With SevenNet-0+D3(BJ) (machine-learned potential), we obtain for Sr2BiNbO6 (strontium bismuth niobium oxide) (space group I4/m, no. 87) a highest zone-center phonon frequency of the computed cell of 751.5 cm-1.
Calculations on the (010) surface of Sb4SeTe5 (space group Cm) (8.5 Å film) with PBE yield an E_vac − E_CBM of 4.02 eV.
Calculations on the (0001) surface of alpha-quartz GeO2 (space group P3221) (5.7 Å film) with PBEsol yield an E_surf of 1.73 J/m².
With LDA, we obtain for a sheet of CdCl2 (space group P-4m2) (5 layers) a direction-averaged hole mass mh (harmonic mean) of 0.836 m0.
Calculations on Ti3Co2Si3 (titanium cobalt silicide) (space group Cmcm, no. 63) with PBE yield a formation enthalpy of -0.77 eV atom⁻¹.
Calculations on intermetallic Mg3Cd4 (space group C2/m, no. 12) with LDA yield a density of states within about 0.4 eV of the Fermi energy of 0.364 states/eV per atom.
Calculations on a neutral V_Si center (site 2 of 3) in ordered Ge0.4Si0.6 (space group C2/m, no. 12) (30-atom supercell, Si-rich conditions) with r2SCAN (remark: doubtful) yield a formation energy E_f of 2.55 eV.
With PBEsol, we obtain for Ni3AuIn2 (space group I4mm) a density of states within about 0.2 eV of the Fermi energy of 0.661 states/eV per atom.
With PBEsol+D3, we obtain for a neutral V_Sn center (site 1 of 2) in ordered Sn0.4Si0.6C (space group Cm, no. 8) (periodic cell with 30 atoms) a computed widest DOS gap near the Fermi level EF of 0.495 eV and a computed E_gap (HOMO-LUMO) of 0.000 eV.
Calculations on GaBNP (space group Pmn21, no. 31) with PET-OMat-S (machine-learned potential) yield a volume per atom of 11.9 Å³ per atom.
Calculations on CdZnNBr (space group R3m) with PBE yield an a-axis length of 3.506 Å, a unit-cell edge length c of 20.00 Å, a density ρ of 6.358 g/cm³, a mean nearest-neighbour (NN) spacing of 2.393 Å and a minimum nearest-neighbour distance of 2.111 Å.
Calculations on ordered In0.5Ga0.5Sb (11-20) (space group P3m1, no. 156) (6.8 Å thick) with PBEsol+D3 (remark: doubtful: it includes the strain energy of another functional's geometry) yield an E_surf of 0.57 J/m².
With PBE, we obtain for the (11-20) surface of Zn2SeTe (space group P3m1) (4.2 Å film) an E_vac − E_CBM of 3.14 eV.
With PBE, we obtain for the (110) face of aluminium arsenide (AlAs) (6.1 Å thick) a mean nearest-neighbour (NN) spacing of 2.466 Å, a distance between the top and bottom atomic planes of the slab of 4.502 Å and a minimum nearest-neighbour distance of 2.451 Å.
Calculations on ordered FeSn0.5Si0.5 (space group P-6m2, no. 187) with PBEsol yield a net magnetization of 0.64 μ_B/atom.
Calculations on the (100) face of YTiGe (yttrium titanium germanide) (space group P4/nmm, no. 129) (8.0 Å thick) with PBEsol yield a workfunction of 3.53 eV.
Calculations on the (111) surface of vacancy-ordered double perovskite Cs2SnBr6 (space group Fm-3m) (6.2 Å film) with PBE+D3 yield a computed band-gap energy of 1.83 eV.
With LDA, we obtain for an As_Te center (site 2 of 2) in tellurium (Te) (space group C2, no. 5) (+1.5% biaxial strain in the (11-20) plane, 1/24 doping) a substitution energy E_sub of 0.54 eV.
Calculations on ordered Si0.5Ge2.5N4 (space group R-3m, no. 166) with PBE yield a direction-averaged hole mass mh (harmonic mean) of 0.773 m0, a VRH shear modulus G of 170.2 GPa, an isotropic Young's modulus in the Voigt–Reuss–Hill (VRH) scheme of 407.5 GPa, a highest zone-center phonon frequency of the computed cell of 819.6 cm-1 and a formation energy referenced to the Fd-3m phases of Ge3N4 and Si3N4 of 2.067 meV/atom.
With SevenNet-l3i5+D3(BJ) (machine-learned potential), we obtain for Te substituting for As (next to 4 Ga) in InGaPAs (space group R3m) (1 in 8) a substitution energy E_sub of 0.05 eV.
With PBE, we obtain for B substituting for C in Nb4C2PS (space group P-6m2) (under +2.4% of biaxial strain in the (0001) plane, 1 in 8) a density of states within about 0.4 eV of the Fermi energy of 0.385 states/eV per atom.
Calculations on HfZrCN (space group R3m) with PBEsol yield a density of states within about 0.4 eV of the Fermi energy of 0.255 states/eV per atom.
Calculations on an ultrathin sheet of epsilon-gallium(II) selenide (2-layer) with PBE+D3(BJ) yield an E_vac − E_VBM of 5.44 eV. In the lab, GaSe (P-6m2) shows an ionisation energy of 5.4 eV (ultraviolet photoemission in ultrahigh vacuum).
Calculations on an O_N center (next to 2 Hf and 4 Ti) in ordered Hf0.5Ti0.5N (space group P4/mmm, no. 123) (1 out of 16) with PBEsol yield an a-axis length of 3.103 Å, a unit-cell edge length c of 4.365 Å, a mean dopant–neighbour distance over the 6 closest atoms of 2.313 Å and a relative change in mean atomic volume of 0.402 %.